Simulation summary

r2SCAN gives tetragonal TiCr2H4 (titanium chromium hydride) [I4/mmm, tetragonal] a heat of formation of -0.20 eV per atom.

PBE gives cubic Ir2Sb (iridium antimonide) [Fm-3m, cubic] a magnetic moment per atom of 0.00 Bohr magnetons per atom.

r2SCAN gives monoclinic Ca7Zr3Sb2O18 [P21/c, monoclinic] a volume per atom of 12.8 A^3/atom.

r2SCAN gives tetragonal K2LiBN2 [I4/mmm, tetragonal] a calculated electronic band gap of 1.53 eV.

r2SCAN gives cubic Li4MnH6 (lithium manganese hydride) [Im-3m, cubic] a heat of formation of -0.31 eV per atom.

r2SCAN gives CdZnS2 [Pna21] an energy released on O2 uptake of 3.80 eV per molecule and a first-step O2 uptake by mass of 26.5 %.

r2SCAN gives orthorhombic NbBeB4 (niobium beryllium boride) [Cmmm, orthorhombic] a crystal density of 4.94 g/cm^3, a crystal binding energy relative to isolated atoms of 6.10 eV per atom and a density of states at the Fermi level of 0.21 per eV per atom.

r2SCAN predicts that cubic InTaF6 (indium tantalum fluoride) [Fm-3m, cubic] has a volume per atom of 25.7 A^3/atom.

r²SCAN+rVV10 gives rhombohedral CsLiGa2Br6 (cesium lithium gallium bromide) [R3, rhombohedral] a volume per atom of 34.7 A^3/atom.

r²SCAN+rVV10 gives PtSi2As2 [C2] a heat of formation of -0.37 eV per atom.

r²SCAN+rVV10 gives orthorhombic TlMn2Cr2O8 (thallium manganese chromium oxide) [Cmcm, orthorhombic] (remark: the magnetic order is undecided) a magnetic moment per atom of 0.85 Bohr magnetons per atom.

r2SCAN predicts that Hf2ZrBeN [Cmcm] has a heat of formation of -0.91 eV per atom.

r2SCAN predicts that orthorhombic ZnMn2O3 (zinc manganese oxide) [Imm2, orthorhombic] has a heat of formation of -1.80 eV per atom.

HSE06 predicts that cubic Fr2BiNpO6 (francium bismuth neptunium oxide) [Fm-3m, cubic] has a calculated lowest direct bandgap of 2.66 eV.

HSE06 predicts that monoclinic PdICl [Pc, monoclinic] has a calculated lowest direct bandgap of 1.79 eV.

r2SCAN predicts that orthorhombic intermetallic CeCu2Al5 [Immm, orthorhombic] has a volume per atom of 17.2 A^3/atom.

r²SCAN with independent particles and HSE06's gap predicts that rhombohedral KLaO2 (potassium lanthanum oxide) [R-3m, rhombohedral] (gap: HSE06, wavelength: 589, thickness: 500) has an independent-particle electronic dielectric constant of 3.37.

r²SCAN+U predicts that VSbO4 [Cmcm] has a calculated lowest direct bandgap of 1.56 eV.

r2SCAN gives orthorhombic U3BC3 [Cmcm, orthorhombic] a magnetic moment per atom of 0.00 Bohr magnetons per atom.

r2SCAN gives rhombohedral AgCN [R3m, rhombohedral] (remark: without LO-TO splitting) a highest phonon wavenumber at q = 0 (without LO–TO splitting) of 2218 cm^-1. Experimentally, AgCN (R3m) has a highest zone-centre phonon of 2164 cm⁻¹ (powder, infrared spectroscopy).

PBE gives triclinic Y2Hf5O13 (yttrium hafnium oxide) [P1, triclinic] a volume per atom of 12.2 A^3/atom.

HSE06 predicts that rhombohedral CsAgF6 (cesium silver fluoride) [R-3, rhombohedral] has a calculated electronic band gap of 3.77 eV.

r²SCAN+U predicts that orthorhombic FeF3 (iron fluoride) [Cmcm, orthorhombic] has a heat of formation of -2.54 eV per atom. Experimentally, FeF3 (D0_12, R-3c) has a formation enthalpy of -1041.8 kJ/mol (298 K).

PBE gives tetragonal Ca4Bi2N (calcium bismuth nitride) [I4/mmm, tetragonal] a crystal density of 5.12 g/cm^3, a formation energy with respect to competing phases of 51 meV per atom, a crystal binding energy relative to isolated atoms of 3.47 eV per atom and a density of states at the Fermi level of 0.44 per eV per atom.

r²SCAN+U predicts that orthorhombic Sr4Ni3O9 (strontium nickel oxide) [Imm2, orthorhombic] has a volume per atom of 12.6 A^3/atom.

r²SCANh predicts that orthorhombic CoOF [Pmn21, orthorhombic] has a magnetic moment per atom of 0.00 Bohr magnetons per atom.

r²SCAN+rVV10 predicts that trigonal TlBaBiSnTe5 [P3m1, trigonal] has a magnetic moment per atom of 0.00 Bohr magnetons per atom.

r²SCAN+D4 gives tetragonal TeO2 [I-42d, tetragonal] a magnetic moment per atom of 0.00 Bohr magnetons per atom.

r2SCAN predicts that tetragonal TiFe3N (titanium iron nitride) [P4/nmm, tetragonal] has a magnetic moment per atom of 0.00 Bohr magnetons per atom.

r2SCAN gives triclinic NaCoGeO4 [P-1, triclinic] (spin-restricted) a crystal density of 4.73 g/cm^3 and a crystal binding energy relative to isolated atoms of 4.73 eV per atom.

PBE gives cubic intermetallic Ta3Os [Fm-3m, cubic] (spin-restricted) a calculated electronic band gap of 0.00 eV.

r2SCAN gives orthorhombic Na2Mn(SO4)F2 [Cmcm, orthorhombic] a crystal density of 3.12 g/cm^3, a formation energy with respect to competing phases of 25 meV per atom and a crystal binding energy relative to isolated atoms of 4.37 eV per atom.